Within DFT-PBE, CrTiSe2 (space group P-3m1, No. 164) (constrained to the TiCrS2 lattice) is found to have a calculated band gap of 0.00 eV.
Within PET-MAD-S 1.6 (machine-learned potential), ZrAl2 (space group Fd-3m) is found to have a lowest zone-center optical phonon frequency (negative if imaginary) of 174.8 1/cm.
SnO2 (space group P42/mnm, No. 136) (constrained to the WO2 lattice) was studied in DFT-PBE, where its average nearest-neighbour interatomic distance equals 1.979 Å and its average nearest-neighbor distance at the 6-coordinate Sn site equals 2.015 Å.
Within MACE-MPA-0 (machine-learned potential), Zr2CaSrO6 (space group I-42m, No. 121) (remark: without LO-TO splitting) is found to have a top zone-centre optical mode of 772 1/cm.
Within SevenNet-0 (machine-learned potential), Sn2SSe (space group Pmm2) (-1.5% uniaxial strain along [001]) is found to have an atomic volume of 26.9 Å³ per atom.
Ti3NiSi4 (space group Pm) (+1.5% uniaxial strain along [010]) was studied in MACE-MPA-0 (machine-learned potential), where its atomic volume equals 14.0 Å³ per atom.
Within DFT-PBEsol, TaK3O8 (space group I-42m, No. 121) (under biaxial strain of -0.8% in the (001) plane) is found to have a conduction-band effective mass of 1.51 m₀.
Within MACE-MPA-0 (machine-learned potential), Al3GaCdMgO8 (space group R3m, No. 160) is found to have a bulk modulus K of 168 GPa.
Within rigid-ion Morse (force field), Sn2ScCuO6 (space group R3, No. 146) is found to have a lowest zone-center optical phonon frequency (negative if imaginary) of 77.42 1/cm.
V5LaSr4O15 (space group C2/m, No. 12) was studied in DFT-r2SCAN, where its largest single-site spin moment (m_max) equals 1.310 μ_B.
MgGeFe4O8 (space group F-43m, No. 216) (↑↓↑↓ spin stacking of (001) planes) was studied in DFT-PBEsol, where its electronic density of states near the Fermi level (within about 0.4 eV) equals 0.661 states/eV per atom, its largest single-site spin moment (m_max) equals 3.393 μ_B and its relative energy vs. the run started from ferromagnetic order equals 8.05 meV per Fe atom.
Zn2HfBa (space group P4/mmm, No. 123) was studied in SevenNet-l3i5 (machine-learned potential) (remark: doubtful: it relaxed to a cell whose proportions differ from the given one's by over 8%), where its atomic volume equals 24.6 Å³ per atom.
Within PET-MAD-S 1.6+D3(BJ) (machine-learned potential), wurtzite GaAs (space group P63mc) is found to have a bulk modulus K of 66 GPa. In experiments on GaAs (cubic, F-43m), the bulk modulus is 75 GPa.
MoZrN2 (space group P-3m1, No. 164) was studied in DFT-PBE, where its E_form equals -0.84 eV atom⁻¹.
Bi4AsO4I (space group C2/m) (+1.5% uniaxial strain along [001], other dimensions held) was studied in DFT-r2SCAN, where its calculated direct band gap equals 0.644 eV.
bcc Cd was studied in PET-MAD-S 1.6 (machine-learned potential), where its atomic volume equals 21.8 Å³ per atom. Experimentally, Cd (P63/mmc) has a volume of 21.59 Å³/atom (diffraction).
Within DFT-PBEsol, ScPb3B3 (space group R3m) is found to have a ρ_calc of 7.298 g/cm^3, an average nearest-neighbour interatomic distance of 2.058 Å, a cell parameter a of 9.275 Å, a unit-cell edge length c of 6.404 Å and an average nearest-neighbor distance at the 3-coordinate Pb site of 2.576 Å.
Within PBE+D3(BJ), MoReTi2S8 (space group P3m1, No. 156) (+4.5% [11-20]/[1-100] shear strain) is found to have a calculated band gap of 0.00 eV.
Within HSE06@PBE, Hg5CdTe6 (space group C2, No. 5) is found to have a calculated band gap of 0.88 eV.
Within DFT-PBEsol, GaTi2 (space group P63/mmc, No. 194) (-1% strain applied along the [11-20] axis) is found to have a calculated band gap of 0.00 eV.
Within DFT-PBEsol, Hf2ZrTiO8 (space group P2) is found to have an atomic volume of 13.3 Å³ per atom.
V3S4Se2 (space group P-3m1, No. 164) (+1.5% strain along [11-20], no Poisson relaxation) was studied in DFT (LDA) (remark: doubtful), where its total magnetic moment per atom equals 0.01 μB per atom.
Ta2O5 (space group Pmm2) (+1.6% biaxial strain in the (001) plane) was studied in DFT (LDA), where its harmonic mean of the directional hole effective masses equals 1.831 m₀ and its average of the two in-plane principal stresses (tension taken as positive) equals 6.495 GPa.
cubic ZrSrO3 (space group Pm-3m, No. 221) (under biaxial strain of +3% in the (111) plane) was studied in TPSS, where its calculated band gap equals 3.02 eV.
BaBe2V2O8 (space group P-3m1) was studied in PBE+U, where its atomic volume equals 15.0 Å³ per atom.
Within DFT-PBEsol, Ru2WTi (space group P4/mmm, No. 123) (under biaxial strain of +1.5% in the (001) plane) is found to have an electronic density of states near the Fermi level (within about 0.2 eV) of 0.752 states/eV per atom, an average Fermi velocity of 4.076 10⁵ m/s, a strain energy per atom of 7.345 meV atom⁻¹ and an average of the two in-plane principal stresses (tension taken as positive) of 6.060 GPa.
Within vdW-DF2, trigonal Te (space group P3221) (-2.25% biaxial strain in the (0001) plane, other dimensions held) (remark: doubtful: it relaxed to a cell whose proportions differ from the given one's by over 8%; without LO-TO splitting) is found to have a top zone-centre optical mode of 119 1/cm. As measured, unstrained Te (P3221) has a highest zone-centre phonon of 142 cm⁻¹ (Raman).
Within r2SCAN+D3(BJ), ordered MoS0.5Se1.5 (space group P2/m, No. 10) is found to have a cell parameter a of 5.656 Å, a lattice parameter b of 3.268 Å, a unit-cell edge length c of 12.87 Å, a ρ_calc of 6.436 g/cm^3, an average nearest-neighbour interatomic distance of 2.462 Å and a cell angle beta (conventional cell) of 90.48 °.
Ti3SiO8 (space group C2/m) was studied in CHGNet 0.3.0 (machine-learned potential), where its atomic volume equals 10.0 Å³ per atom.
NbN (space group P63mc, No. 186) was studied in RPBE (remark: doubtful: it includes the strain energy of another functional's geometry), where its energy relative to the rock-salt phase equals 170.6 meV atom⁻¹.
Within PBE+D3(BJ), WTaO4 (space group P-6m2) is found to have a ρ_calc of 9.901 g/cm^3, an average nearest-neighbour interatomic distance of 2.066 Å, a cell parameter a of 2.898 Å, a unit-cell edge length c of 9.884 Å and an average nearest-neighbor distance at the 6-coordinate Ta site of 2.063 Å.
Within DFT-PBE, NbScMg2O6 (space group P4/mmm, No. 123) is found to have a harmonic mean of the directional hole effective masses of 1.783 m₀.